First-principles data

With PBE+D3(BJ), we obtain for Fe substituting for Si in SiSe2 in C2/c (1 in 12) a cell parameter a of 11.13 Å, a cell length b of 5.779 Å, a lattice parameter c of 5.829 Å, a mean dopant–neighbour distance over the 4 closest atoms of 2.337 Å and a relative change in mean atomic volume of -1.519 %.

Calculations on a (112̄0) slab of CrAgSe₂ in R3m, No. 160 (5.6 Å thick film) with GGA-PBE yield a workfunction of 5.0 eV.

With GFN1-xTB (tight binding), we obtain for a free-standing 2D crystal of ordered ZrS₁.₅Te₀.₂₅Se₀.₂₅ a m_h* (harmonic average over directions) of 0.523 m₀.

With GGA-PBE, we obtain for fergusonite YNbO4 in C2/c an average ε_∞ of 4.764 and a direction-averaged n(0) of 2.183.

With PET-OMat-S (machine-learned potential), we obtain for a free-standing 2D crystal of ordered Si₀.₅Ge₀.₅As₀.₅P₀.₅ a mixing enthalpy ΔH_mix with respect to Ge₂AsP and Si₂AsP in the same 2D structure of 5.858 meV/atom.

With GGA-PBE, we obtain for hexagonal Y₂O₃ in P3̄m1, No. 164 a cell parameter a of 3.670 Å, a lattice parameter c of 5.900 Å, a ρ_calc of 5.449 g/cc, an average nearest-neighbour interatomic distance of 2.281 Å and a shortest interatomic distance of 2.205 Å. Experimentally, Y2O3 (cubic, Ia-3) has a density of 5.03 g/cm³ (X-ray density).

With SevenNet-0+D3(BJ) (machine-learned potential), we obtain for a free-standing 2D crystal of gamma-InSe (number of layers: 3) a cleavage energy of 0.3 J m-2.

With GGA-PBE, we obtain for ordered Lu₃Al₀.₅Ga₀.₅O₆ in R3̄, No. 148 (remark: doubtful: it includes the strain energy of another functional's geometry) a formation energy per atom of -3.2 eV/atom.

With r2SCAN+D3(BJ), we obtain for a free-standing 2D crystal of AlSe in C2/m, No. 12 (number of layers: 4) a calculated direct band gap of 2.588 eV.

With GGA-PBE, we obtain for a (0 0 1) slab of ordered Zr₀.₂Ti₀.₈N in Immm, No. 71 (22.9 Å thick film) a workfunction of 3.0 eV.

Calculations on a (1 1 1) slab of bcc Fe (5.6 Å thick film) with GGA-PBEsol yield a workfunction of 4.1 eV. As measured, it has a work function of 4.81 eV ((111) face).

With PET-OMat-S (machine-learned potential), we obtain for In substituting for Si (site 3 of 4) in Si6C5Ge in Pmm2 (1 in 24) a substitution energy of 2.4 eV.